NaHF2 (space group R-3m) by optB86b-vdW → atomic volume 11.9 Å³ per atom [experiment: volume = 11.98 Å³/atom (diffraction)]